First-principles data

[r2SCAN+U] monoclinic NaBeFeO3 (No. 9): largest atomic moment = 3.72 μB, magnetisation = 0.00 T, lead of parallel spins over the best other order = -89 meV per magnetic atom
[DFT (r2SCAN)] Co4NiCu (P-6): largest atomic moment = 1.99 μB, magnetisation = 1.45 T, size of the spin polarisation at Fermi level = 58 %, lead of parallel spins over the best other order = 120 meV per magnetic atom
[DFT (r2SCAN)] SrOs2O6 (C2/m): largest atomic moment = 0.93 μB, magnetisation = 0.00 T, lead of parallel spins over the best other order = -152 meV per magnetic atom
[r2SCAN+U] orthorhombic BaMn3O4 (No. 31): largest atomic moment = 3.98 μB, magnetisation = 0.47 T, lead of parallel spins over the best other order = -104 meV per magnetic atom
[DFT (r2SCAN)] tetragonal SrLaTiO4 (No. 107): largest atomic moment = 0.53 μB, magnetisation = 0.00 T, size of the spin polarisation at Fermi level = 0.0 %, lead of parallel spins over the best other order = -6.5 meV per magnetic atom
[DFT (r2SCAN)] Na4Mn4P3N (Pmmn): largest atomic moment = 3.41 μB, magnetisation = 0.00 T, lead of parallel spins over the best other order = -590 meV per magnetic atom
[r2SCAN+rVV10] tetragonal manganese telluride (MnTe) (No. 129): largest atomic moment = 4.19 μB, magnetisation = 0.00 T, lead of parallel spins over the best other order = -340.2 meV per magnetic atom [measured: MnTe (P63/mmc): ordered moment 4.62 μB (for Mn, at 2 K, by neutron diffraction, on a single crystal)]
[r2SCAN+U] orthorhombic CsFeSiO4 (No. 33): largest atomic moment = 3.80 μB, magnetisation = 0.00 T, lead of parallel spins over the best other order = -14 meV per magnetic atom